Calculated properties

Formula, Space group, System, Method, Remark, Result, measured
WAl, Fd-3m, -, AM05, -, atomic volume 15 Å³ per atom, -
Ti3MoCuNi, I4/mmm, +2% biaxial strain in the (110) plane, HSE06, -, calculated bandgap energy 0.0 eV, -
B2Ga2Al3P7, R3m, -, optB88-vdW, -, electron band mass 0.23 m0, -
HfMn3CuZn, R3m, -, MACE-MPA-0 (machine-learned potential), -, formation energy per atom -0.1 eV per atom, -
BiLa3Sc4O12, P1, -2% biaxial strain in the (001) plane, HSE06, -, calculated smallest direct gap 4.648 eV, -
ordered BaZnSi0.5Ge0.5, P-6m2, -, HSE06, -, density of states within about 0.2 eV of the Fermi energy 0.129 states/eV per atom; isotropic shear modulus μ (Hill approximation) 33.90 GPa; Hill-averaged Young's modulus 81.25 GPa; elastic stiffness c11 100.9 GPa; elastic stiffness c12 18.62 GPa; elastic stiffness c13 24.56 GPa, -
Cu4SeO, P-43m, -, PBEsol, doubtful: the cell and its end members may not have kept one structure, ΔH_mix relative to Cu2O (Pn-3m) and Cu2Se (Pn-3m) -7.214 meV per atom, -
AgC2N3, Cmcm, -, HSE06+D3, -, calculated bandgap energy 4.3 eV, -
NbCu, P4/mmm, -, MS2, -, density of states within about 0.2 eV of the Fermi energy 0.837 states/eV per atom; avg. Fermi velocity vF 5.297 10⁵ m/s, -
ordered ZnSe0.4Te0.6, I-4m2, -, PET-OMAD-S (machine-learned potential), -, bulk modulus B0 54 GPa, -
AuYTe2, R-3m, -, rev-vdW-DF2, -, calculated bandgap energy 0.5 eV, -
BaPd2P4, I4/mmm, on the lattice of BaNi2P4, r2SCAN, -, density of states within about 0.2 eV of the Fermi energy 0.254 states/eV per atom, -
ZnSiN2, R3m, "-1.5% biaxial strain in the (10-10) plane, other dimensions held", BLYP+D3(BJ), -, calculated bandgap energy 1.0 eV, -
Al2GaN3, Imm2, +1.5% uniaxial strain along [001], LDA, -, calculated bandgap energy 3.2 eV, "Al2GaN3 (alloy, P63mc): band gap 4.87 eV (film, optical transmittance and reflectance)"
Pt4S5Se3, Pm, -, r2SCAN+D3(BJ), -, lowest zone-centre optic mode frequency (negative when imaginary) 32.16 1/cm, -
ZnRh3Sr2, R-3m, on the lattice of La2Rh3Zn, PBEsol, -, density of states within about 0.2 eV of the Fermi energy 0.755 states/eV per atom; direction-averaged Drude plasma frequency 2.985 eV; Drude ħω_p (ab-plane component) 3.490 eV; free-carrier plasma energy in the c direction 1.535 eV; directionally averaged resistivity–mean free path product 21.97 10⁻¹⁶ Ω m²; product of resistivity and electron mean free path in the ab plane 16.54 10⁻¹⁶ Ω m², -
CaCsI3, Cmcm, -, HSE06, -, calculated bandgap energy 4.6 eV, -
InSe3, P1, -, optB86b-vdW, -, electron band mass 0.28 m0, -
CoRuNb2, P4/mmm, -, r2SCAN, -, lowest zone-centre optic mode frequency (negative when imaginary) 108.7 1/cm, -
CdK2Br2Cl2, C2/m, -, PBEsol, -, formation energy per atom -1.6 eV per atom, -
ordered Hf0.5Ti0.5S1.5Se0.5, Cm, -, HISS, -, calculated smallest direct gap 1.288 eV, -
AuNb3, P4/mmm, -, LDA, -, density of states within about 0.2 eV of the Fermi energy 0.940 states/eV per atom; avg. Fermi velocity vF 3.667 10⁵ m/s, -
TiPdGe, F-43m, +1.5% biaxial strain in the (110) plane, GLLB-SC, -, calculated smallest direct gap 1.401 eV, -
ordered Si0.5Ge0.5, Pmma, -, GFN1-xTB (tight binding), -, atomic volume 23 Å³ per atom, -